Calculated properties

Formula  Space group  Case  Theory  Remark  Result  measured
NiTe  R-3m  [1-100] axis strained uniaxially by -1%  HSE06+D3(BJ)  without LO-TO splitting  ω_max(Γ) 257 cm⁻¹  -
SrMgCd2Zn2  P-3m1  -  PET-OMAD-S (machine-learned potential)  -  K_0 44 GPa  -
Zr2TiCu  P4/mmm  under biaxial strain of +2% in the (100) plane  r2SCAN meta-GGA  -  c-axis lattice parameter 7.961 angstrom; theoretical density 6.366 g/cc; mean distance to the closest neighbouring atom 2.921 angstrom; minimum first-shell distance around Cu 2.879 angstrom; longest center-to-vertex distance in the Cu coordination polyhedron 3.160 angstrom; perpendicular strain ε_⊥ along the (100) normal -1.625 %  -
Ca2ZnO3  Immm  -  GGA-PBEsol  doubtful  ε_∞ (isotropic average) 4.573; mean long-wavelength refractive index 2.139  -
HfZr2VN4  I4/mmm  -  r2SCAN meta-GGA  not the ground state  DOS near E_F (about ±0.2 eV) 0.269 states/eV per atom; degree of spin polarisation around E_F 1.82 %; maximum atom-resolved spin moment 1.940 μ_B  -
karrooite (MgTi2O5)  Cmcm  -  r2SCAN meta-GGA  -  minimum optical phonon frequency ω_min at the Γ point (imaginary modes negative) 120.5 cm⁻¹  -
white tin (Sn)  -  [100] axis strained uniaxially by +1%  optB88-vdW  -  atomic volume 30 A^3/atom  unstrained Sn (I41/amd): volume 27.05 Å³/atom (diffraction)
PF3  Ama2  -  DFT-LDA  -  minimum optical phonon frequency ω_min at the Γ point (imaginary modes negative) 34.67 cm⁻¹  -
MgHg3S2Te2  Amm2  -  r2SCAN meta-GGA  doubtful: the gap is so narrow that the bands may be crossed or inverted  calculated VBM–CBM gap 0.1 eV  -
Li3CuCl4  R3m  -  GGA-PBEsol  -  atomic volume 20 A^3/atom  -
HfTe3  P21/m  -  HSE06+D3(BJ)  -  calculated VBM–CBM gap 0.0 eV  -
Rb2TeO4  I-42m  -  DFT-LDA  without LO-TO splitting  ω_max(Γ) 787 cm⁻¹  -